crystal & space group & case & experiment & theory & remark & result \\
\hline
rock salt lead telluride & - & (001) surface plane, thickness t = 9.8 Å & PbTe (cubic, Fm-3m): electron affinity 4.6 eV (298 K) & PBE & - & electron affinity 3.74 eV \\
Si2N2O & Cmc21 & (110) surface, 18.8 Å film & - & CHGNet 0.3.0 (machine-learned potential) & - & surface energy 1.57 J/m2 \\
CoFe & Imma & (010) surface, 5.9 Å film & - & PET-OMat-S (machine-learned potential) & - & surface energy 2.37 J/m2 \\
MoN & P63/mmc & - & MoN (P63mc): volume 10.01 Å³/atom (diffraction) & PBE & - & volume 10.1 Å³/atom \\
Be$_3$ZnS$_2$Te$_2$ & #160 & (11$\bar{2}$0) surface plane, thickness t = 9.6 Å & - & r²SCAN & - & surface energy 0.34 J/m2 \\
NiRu & R-3m & (11-20) surface, 6.6 Å film & - & WC & - & work function 4.33 eV \\
BaS$_2$ (barium disulfide) & #15 & - & - & PBE+D4 & doubtful: it includes the strain energy of another functional's geometry & formation energy -1.57 eV/atom \\
alpha-cristobalite silica & - & (001) surface plane, thickness t = 8.7 Å & bulk SiO2 (P42/mnm): optical gap 8.75 eV (single crystal, 290 K, optical absorption threshold) & HSE06@PBE & - & calculated smallest direct gap 5.516 eV \\